Calculated properties

Within GFN1-xTB (tight binding), tetragonal Rh₈Nb in I4/mmm is found to have a volume of 14.1 Å³ per atom.
Cr6InSi in Pm-3 (-2% biaxial strain in the (001) plane) was studied in DFT (r2SCAN), where its volume equals 12.1 Å³ per atom.
monoclinic VZr₂HfN₄ in Cm (+0.75% uniaxial deformation along [100]) was studied in DFT (r2SCAN), where its volume equals 11.4 Å³ per atom.
Within rev-vdW-DF2, triclinic Au₂SnBr₈ in P1̄ is found to have a volume of 29.8 Å³ per atom.
rhombohedral Al₅Ni₂Co₂Pt in R3m was studied in DFT (PBEsol), where its volume equals 12.1 Å³ per atom.
Within PET-MAD-S 1.6+D3(BJ) (machine-learned potential), KCN in Cc is found to have a volume of 22.4 Å³ per atom.
Within DFT (r2SCAN), NbS in P4/nmm is found to have a volume of 15.9 Å³ per atom. Experimentally, NbS (P-6m2) has a volume of 15.55 Å³/atom (diffraction).
Within MACE-MPA-0 (machine-learned potential), trigonal PtRbO₆I in P312 is found to have a volume of 17.3 Å³ per atom.
Within DFT (r2SCAN), tetragonal Ga₅Mn₂ in P4/mbm ((001) plane strained biaxially by -4.5%) is found to have a volume of 13.9 Å³ per atom. Experimentally, unstrained Ga5Mn2 (P4/mbm) has a volume of 15.19 Å³/atom (293 K, diffraction).
Within DFT (r2SCAN), Li2MgSiTe4 in I-4 is found to have a volume of 30.8 Å³ per atom.
tetragonal InVHf₂ in P4/mmm was studied in r2SCAN+rVV10, where its volume equals 19.5 Å³ per atom.
Within DFT (r2SCAN), tetragonal Ni₉Fe₇ in I4/mmm (remark: not the ground state; doubtful) is found to have a volume of 11.1 Å³ per atom.
trigonal Sn₆Ag₅Au in P3̄m1 was studied in DFT (PBEsol), where its volume equals 22.4 Å³ per atom.
Within DFT (r2SCAN), rhombohedral Ti₂WSi₂C₅ in R3m (under an applied pressure of 7.5 GPa) is found to have a volume of 11.6 Å³ per atom.
Within PET-MAD-S 1.6 (machine-learned potential), monoclinic ordered Hf₀.₂₅Zr₀.₇₅Si₂ in Pm is found to have a volume of 16.6 Å³ per atom.
Within PET-OMAD-S (machine-learned potential), orthorhombic ordered Cs₀.₅K₀.₂₅Rb₀.₂₅Mg₀.₅Cd₀.₅Sb in Fmm2 (-1.2% uniaxial deformation along [100]) is found to have a volume of 33.6 Å³ per atom.
Within PET-OMat-S (machine-learned potential), W2CoRh in P1 (P1 order with 67% unlike pairs) is found to have a volume of 14.1 Å³ per atom.
Within r2SCAN+rVV10, Cr6AlP in Pm-3 is found to have a volume of 11.2 Å³ per atom.
Ba2FePbO6 in Fm-3m (at 6 GPa) was studied in DFT (r2SCAN) (remark: not the ground state), where its volume equals 13.3 Å³ per atom.
rhombohedral Mo₃S₄ in R3̄ (under an applied pressure of 3 GPa) was studied in non-SCC DFTB+LJ (tight binding) (remark: doubtful: it relaxed to a cell whose proportions differ from the given one's by over 8%), where its volume equals 21.0 Å³ per atom. In the lab, Mo3S4 (R-3) at ambient pressure shows a volume of 18.99 Å³/atom (diffraction).
orthorhombic ordered Ta₀.₅Nb₀.₅N in Imm2 ((001) plane strained biaxially by -1%) was studied in vdW-DF2, where its volume equals 11.4 Å³ per atom.
MnFePtNi in Pmmm was studied in DFT (PBEsol), where its volume equals 12.3 Å³ per atom.
Within r2SCAN+rVV10, rhombohedral Be₂BO₃H in R3̄c ((0001) plane strained biaxially by +3%) is found to have a volume of 9.8 Å³ per atom.
Within PET-OMat-S (machine-learned potential), tetragonal In₅CoY in P4/mmm is found to have a volume of 22.6 Å³ per atom.
Within DFT (r2SCAN), rhombohedral Zn₁₇Y₂ in R3̄m ((0001) plane strained biaxially by -1.2%) is found to have a volume of 15.2 Å³ per atom. As measured, unstrained Zn17Y2 (R-3m) has a volume of 16.07 Å³/atom (diffraction).
WO3 in R-3c was studied in MACE-MPA-0 (machine-learned potential), where its volume equals 14.2 Å³ per atom. As measured, WO3 (P21/c) has a volume of 13.24 Å³/atom (diffraction).
NbCrB2 in Amm2 was studied in OFR2, where its volume equals 9.8 Å³ per atom.
Within WC, monoclinic Sn₅PbS₆ in C2/m is found to have a volume of 24.5 Å³ per atom.
orthorhombic Pd₃LaGe in Imma was studied in DFT (r2SCAN), where its volume equals 20.1 Å³ per atom.
orthorhombic Bi₂Ti in Pnma was studied in PET-OMat-S (machine-learned potential), where its volume equals 25.4 Å³ per atom.
monoclinic MnCdSe₂ in Cm ((001) plane strained biaxially by -0.8%) was studied in PET-OMat-S (machine-learned potential), where its volume equals 27.5 Å³ per atom.
Within rVV10, triclinic C₁₂H₁₂N₂Te₂ in P1̄ (under an applied pressure of 6 GPa) (remark: doubtful: the cell isn't fully relaxed) is found to have a volume of 9.1 Å³ per atom. In the lab, C12H12N2Te2 (P-1) at ambient pressure shows a volume of 11.63 Å³/atom (93 K, diffraction).